Q: What does r2SCAN give for Ca2CuN2 (I4/mmm)?
A: The density is 3.70 g/cm^3, the E_compound − E_competing phases is 31 meV/atom, the E_coh is 4.23 eV atom⁻¹ and the density of states at the Fermi energy is 0.52 per eV per atom.

Task: estimate the r2SCAN result for Mg3V2O8 (magnesium orthovanadate) (Cmce).
Answer: κph,a (300 K, r2SCAN BTE) 9.27 W/m·K, lattice contribution to the thermal conductivity along b at 300 K (Boltzmann transport, r2SCAN meta-GGA) 8.65 W/m·K, c-axis lattice thermal conductivity at 300 K from the Boltzmann transport equation with r2SCAN 10.59 W/m·K, Λ at κ_cum/κL = 0.5 (r2SCAN phonon BTE, 300 K) 50.9 nm, Tr(κL)/3 of the isotopically pure material at 300 K (BTE, r2SCAN functional) 9.55 W/m·K and relative weight of four-phonon processes in the scattering of heat-conducting phonons at 300 K (r2SCAN Boltzmann transport) 3.4 %

Task: estimate the r²SCAN with spin-orbit coupling result for Sr3W2O3N4 (Fmm2).
Answer: VBM spin splitting (r2SCAN) 0.000 meV, r²SCAN linear spin-splitting constant α_VBM 0.00 eV Å, proportion of Rashba-type spin texture at the VB edge calculated with r²SCAN 0.00 %, CB-edge spin splitting Δc from r2SCAN 313 meV and valence-band-edge valley splitting calculated with r²SCAN 0.000 meV

Task: estimate the a learned potential, on a structure that the potential relaxed and DFT didn't result for LiAlF4 (P21/c).
Answer: mean atomic volume of the structure optimised with a machine-learned potential and not with DFT 9.53 Å³/atom, MLIP formation energy (MLIP-relaxed structure, no DFT relaxation) -3.694 eV atom⁻¹ and energy relative to competing phases from a machine-learning potential, on a geometry optimized with the potential but not with DFT 12 meV/atom

Q: What does HSE06 give for galena (lead sulfide) (carriers: both)?
A: The hole Fermi surface complexity factor (HSE06) is 3.5, the assured hole complexity factor calculated with the HSE06 hybrid functional is 3.5 and the minimum vertical separation between the two highest valence bands near the VBM (HSE06) is 2.06 eV.

Task: estimate the r²SCAN+DMFT at 600 K with no U on the anions, paramagnetic, at long wavelengths result for GaO3V (R-3) (double counting: following, bands: r2scan, kelvin: 600, wavelength: 633).
Answer: long-wavelength refractive index from DMFT 2.63

Task: estimate the r2SCAN result for monoclinic ZrO2 (P21/c).
Answer: density 5.78 g/cm^3, E_compound − E_competing phases -364 meV/atom and E_coh 7.53 eV atom⁻¹
Measurements on it find a density of 5.82 g/cm³ (monoclinic) and a cohesive energy of 7.59 eV per atom (atomization enthalpy at 298 K, from measured heats, thermochemical cycle).

Task: estimate the HSE06+D3 result for MgTe (R3m).
Answer: net magnetization 0.0 μB/atom

Task: estimate the r2SCAN result for BrFSn (Pnma).
Answer: calculated direct band gap 3.41 eV

Q: What does r²SCAN+rVV10 give for Li11NaP4 (P3m1)?
A: The formation energy per atom is -0.8 eV atom⁻¹.

Task: estimate the HSE06 result for Ba2Si3O6(TeO3)2 (P213).
Answer: calculated electronic band gap 5.0 eV

Task: estimate the r2SCAN result for 3R-lithium titanium disulfide.
Answer: V/N 16 Å³/atom
Measurements on LiTiS2 (P-3m1) find a volume of 16.03 Å³/atom (diffraction).